First-principles data

r2SCAN meta-GGA predicts that calcium bismuth oxide (Ca5Bi2O2) (#123) (under biaxial strain of +3.6% in the (001) plane) has an optical absorption threshold at 10 per micron of 1.909 eV, an optical reflectance for 589 nm light of 30.96 %, a refractive index at 589 nm of 3.341, an extinction coefficient k at 589 nm of 0.717, a refractive index at 193 nm of 1.089 and an extinction coefficient k at 193 nm of 1.735.
DFT (PBEsol) predicts that calcium zirconium niobium oxide (CaZrNb2O8) (#119) (under +4.5% shear between [110] and [001]) has an optical absorption threshold at 10 per micron of 4.253 eV, an optical reflectance for 589 nm light of 15.61 %, a refractive index at 589 nm of 2.307, an extinction coefficient k at 589 nm of 0.000, a refractive index at 193 nm of 2.432 and an extinction coefficient k at 193 nm of 1.350.
r²SCAN+D3(BJ) gives InSbSSe2 (#156) ([11-20] axis strained uniaxially by +1%) an optical absorption threshold at 10 per micron of 1.760 eV, an optical reflectance for 589 nm light of 48.13 %, a refractive index at 589 nm of 4.639, an extinction coefficient k at 589 nm of 1.994, a refractive index at 193 nm of 1.056 and an extinction coefficient k at 193 nm of 1.642.
HSE06 hybrid DFT predicts that zircon-type scandium orthovanadate (#141) ([001] axis strained uniaxially by -1.2%) has an optical absorption threshold at 10 per micron of 5.261 eV, an optical reflectance for 589 nm light of 12.92 %, a refractive index at 589 nm of 2.122, an extinction coefficient k at 589 nm of 0.000, a refractive index at 193 nm of 2.565 and an extinction coefficient k at 193 nm of 1.050.
HSE06 hybrid DFT predicts that ordered AuTe0.25Se0.25S1.5 (#1) has an optical absorption threshold at 10 per micron of 2.168 eV, an optical reflectance for 589 nm light of 33.99 %, a refractive index at 589 nm of 3.757, an extinction coefficient k at 589 nm of 0.370, a refractive index at 193 nm of 2.078 and an extinction coefficient k at 193 nm of 1.520.
r²SCAN+D3(BJ) predicts that elemental nitrogen (#205) has an optical absorption threshold at 10 per micron of 8.915 eV, an optical reflectance for 589 nm light of 2.860 %, a refractive index at 589 nm of 1.407, an extinction coefficient k at 589 nm of 0.000, a refractive index at 193 nm of 1.539 and an extinction coefficient k at 193 nm of 0.000. As measured, N2 (Pa-3) has a refractive index of 1.252 (film, at 670 nm, 19 K, two-angle laser interferometry).
DFT (PBEsol) predicts that orthorhombic copper zinc silicon selenide (at 1.5 GPa) has an optical absorption threshold at 10 per micron of 2.261 eV, an optical reflectance for 589 nm light of 31.81 %, a refractive index at 589 nm of 3.553, an extinction coefficient k at 589 nm of 0.336, a refractive index at 193 nm of 2.003 and an extinction coefficient k at 193 nm of 2.180.
r²SCANh gives Sb2Te3 (P21/m) an optical absorption threshold at 10 per micron of 0.984 eV, an optical reflectance for 589 nm light of 56.81 %, a refractive index at 589 nm of 4.853, an extinction coefficient k at 589 nm of 3.269, a refractive index at 193 nm of 0.947 and an extinction coefficient k at 193 nm of 1.811. When Sb2Te3 (trigonal, R-3m) is measured, the refractive index is 9.
DD-RSH-CAM gives ZnAl2S2TeSe (#1) (at the lattice parameters of ZnGa2S2TeSe) an optical absorption threshold at 10 per micron of 4.204 eV, an optical reflectance for 589 nm light of 17.43 %, a refractive index at 589 nm of 2.433, an extinction coefficient k at 589 nm of 0.000, a refractive index at 193 nm of 2.893 and an extinction coefficient k at 193 nm of 1.756.
DFT (PBEsol) predicts that silver lithium titanium sulfide (Ag2Li2TiS4) (#121) has an optical absorption threshold at 10 per micron of 2.200 eV, an optical reflectance for 589 nm light of 31.69 %, a refractive index at 589 nm of 3.549, an extinction coefficient k at 589 nm of 0.299, a refractive index at 193 nm of 2.041 and an extinction coefficient k at 193 nm of 0.999.
mBJ gives gamma-germanium(IV) nitride (#227) (under biaxial strain of -1.6% in the (110) plane) an optical absorption threshold at 10 per micron of 5.417 eV, an optical reflectance for 589 nm light of 15.58 %, a refractive index at 589 nm of 2.304, an extinction coefficient k at 589 nm of 0.000, a refractive index at 193 nm of 2.959 and an extinction coefficient k at 193 nm of 0.503. Experimentally, unstrained Ge3N4 (Fd-3m) has a refractive index of 2.4 (Brillouin scattering combined with laser ultrasonics).
HSE06 hybrid DFT gives silver aluminum diselenide (#115) (under biaxial strain of +1.5% in the (001) plane) an optical absorption threshold at 10 per micron of 3.663 eV, an optical reflectance for 589 nm light of 18.62 %, a refractive index at 589 nm of 2.509, an extinction coefficient k at 589 nm of 0.140, a refractive index at 193 nm of 2.346 and an extinction coefficient k at 193 nm of 1.571. Measurements on unstrained AgAlSe2 (chalcopyrite, I-42d) find a refractive index of 2.47.
mBJ gives zinc-blende MgSe (F-43m) an optical absorption threshold at 10 per micron of 5.048 eV, an optical reflectance for 589 nm light of 12.12 %, a refractive index at 589 nm of 2.068, an extinction coefficient k at 589 nm of 0.000, a refractive index at 193 nm of 2.906 and an extinction coefficient k at 193 nm of 1.871. Measurements on MgSe (rock salt, Fm-3m) find a refractive index of 2.44 (at 589 nm).
DFT (PBEsol) predicts that MgTl2SiTeSe3 (#8) has an optical absorption threshold at 10 per micron of 2.057 eV, an optical reflectance for 589 nm light of 36.48 %, a refractive index at 589 nm of 3.977, an extinction coefficient k at 589 nm of 0.521, a refractive index at 193 nm of 1.441 and an extinction coefficient k at 193 nm of 2.210.
HSE06 hybrid DFT gives CuNbO3 (P21/c) an optical absorption threshold at 10 per micron of 2.300 eV, an optical reflectance for 589 nm light of 28.96 %, a refractive index at 589 nm of 3.327, an extinction coefficient k at 589 nm of 0.094, a refractive index at 193 nm of 2.595 and an extinction coefficient k at 193 nm of 1.144.
MS2 gives caesium lead iodide (#63) an optical absorption threshold at 10 per micron of 2.729 eV, an optical reflectance for 589 nm light of 18.55 %, a refractive index at 589 nm of 2.513, an extinction coefficient k at 589 nm of 0.000, a refractive index at 193 nm of 1.869 and an extinction coefficient k at 193 nm of 0.680. When CsPbI3 (phase not stated) is measured, the refractive index is 2.46 (at 435 nm).
r2SCAN meta-GGA gives HfZrSi2C4 (P3m1) (+1.5% biaxial strain in the (0001) plane) an optical absorption threshold at 10 per micron of 1.339 eV, an optical reflectance for 589 nm light of 27.15 %, a refractive index at 589 nm of 2.836, an extinction coefficient k at 589 nm of 0.926, a refractive index at 193 nm of 2.545 and an extinction coefficient k at 193 nm of 2.295.
r²SCAN+D3(BJ) gives gallium niobium fluoride (GaNbF8) (#65) an optical absorption threshold at 10 per micron of 5.966 eV, an optical reflectance for 589 nm light of 6.249 %, a refractive index at 589 nm of 1.667, an extinction coefficient k at 589 nm of 0.000, a refractive index at 193 nm of 2.528 and an extinction coefficient k at 193 nm of 0.646.
HSE06 hybrid DFT gives Ca2HfGeO6 (I4/m) an optical absorption threshold at 10 per micron of 7.220 eV, an optical reflectance for 589 nm light of 9.619 %, a refractive index at 589 nm of 1.899 and an extinction coefficient k at 589 nm of 0.000.
HSE06 hybrid DFT gives tin vanadium oxide (SnV2O6) (#15) (at the lattice parameters of SnNb2O6) an optical absorption threshold at 10 per micron of 1.900 eV, an optical reflectance for 589 nm light of 26.75 %, a refractive index at 589 nm of 3.044, an extinction coefficient k at 589 nm of 0.519, a refractive index at 193 nm of 1.974 and an extinction coefficient k at 193 nm of 1.438.
DFT (PBEsol) gives sodium cadmium fluoride (NaCdF3) (#161) an optical absorption threshold at 10 per micron of 4.829 eV, an optical reflectance for 589 nm light of 4.414 %, a refractive index at 589 nm of 1.532, an extinction coefficient k at 589 nm of 0.000, a refractive index at 193 nm of 1.617 and an extinction coefficient k at 193 nm of 0.486.
HSE06 hybrid DFT gives Sr2CrTaO6 (P4/mbm) (remark: not the ground state) an optical absorption threshold at 10 per micron of 4.831 eV, an optical reflectance for 589 nm light of 12.74 %, a refractive index at 589 nm of 2.110, an extinction coefficient k at 589 nm of 0.000, a refractive index at 193 nm of 2.642 and an extinction coefficient k at 193 nm of 0.655.
HSEsol predicts that Sb2S3 (R-3c) (at 0.5 GPa) has an optical absorption threshold at 10 per micron of 2.359 eV, an optical reflectance for 589 nm light of 34.83 %, a refractive index at 589 nm of 3.878, an extinction coefficient k at 589 nm of 0.075, a refractive index at 193 nm of 1.301 and an extinction coefficient k at 193 nm of 2.396. As measured, Sb2S3 (amorphous) at ambient pressure has a refractive index of 3.148 (at 633 nm, ellipsometry).
GW (G0W0 from r²SCAN) predicts that Rb2ReCl6 (Fm-3m) has an optical absorption threshold at 10 per micron of 5.430 eV, an optical reflectance for 589 nm light of 7.855 %, a refractive index at 589 nm of 1.779, an extinction coefficient k at 589 nm of 0.000, a refractive index at 193 nm of 1.623 and an extinction coefficient k at 193 nm of 0.490.